Simulation summary

PBEsol+SOC gives TiCoIrAl (Pmmm, #47) a net magnetic moment μ of 0.2 μB per atom. PBEsol predicts that VPd2Al (Fm-3m, #225) (remark: not the ground state) has a net magnetic moment μ of 0.4 μB per atom. optB86b-vdW predicts that Na2CoSnO4 (P2/m) has a net magnetic moment μ of 0.4 μB per atom. r²SCAN gives FeB (Cmcm, #63) (+4.5% shear strain between [100] and [001]) a net magnetic moment μ of 1.0 μB per atom. When unstrained FeB (Pnma) is measured, the saturation moment per atom is 0.549 μB (powder, magnetometry). PBEsol gives Fe5Sn (Cmmm, #65) (on the lattice of Fe5Ge) (remark: doubtful: it relaxed to a cell whose proportions differ from the given one's by over 8%) a net magnetic moment μ of 1.4 μB per atom. r²SCAN gives Mn2CoAl (F-43m) (-3% biaxial strain in the (110) plane) (remark: doubtful: the run may have ended in a false, metastable or unconverged electronic or spin state) a net magnetic moment μ of 2.0 μB per atom. As measured, Mn2CoAl (F-43m) has a net moment of 0.482 μB/atom (on a polycrystal). AM05 gives TaVIr2O8 (Immm, #71) (+0.5% biaxial strain in the (001) plane) a net magnetic moment μ of 0.1 μB per atom. TM predicts that Cu3Co (R-3m, #166) has a net magnetic moment μ of 0.4 μB per atom. MS-PBEl gives MgFeNi2C (P4/mmm, #123) (-0.5% uniaxial strain along [100]) a net magnetic moment μ of 0.4 μB per atom. HSE06 gives Mg5TiSn2 (C222, #21) (on the lattice of Mg5TiAl2) a net magnetic moment μ of 0.2 μB per atom. r2SCAN+SOC predicts that VSe (P6_3/mmc, #194) (remark: not the ground state) has a net magnetic moment μ of 1.5 μB per atom. LDA gives Co5IrNi3 (P31m, #157) a net magnetic moment μ of 1.0 μB per atom.